Calculated properties

W (tungsten) by r²SCAN+D3 => compressional wave velocity vp 5.33 km/s, transverse sound velocity 2.94 km/s, Debye temp. 389 K; vs lab value: longitudinal speed of sound = 5.41 km/s (polycrystal, drawn), transverse speed of sound = 2879 m/s (bcc, polycrystal), Debye temperature = 310 K (bcc, mean value)
In6S7 (P21/m), on the r2SCAN structure by DD-RSH-CAM with spin-orbit coupling => calculated direct gap Eg^dir 0.93 eV; vs lab value: band gap = 0.75 eV (intrinsic dark conductivity)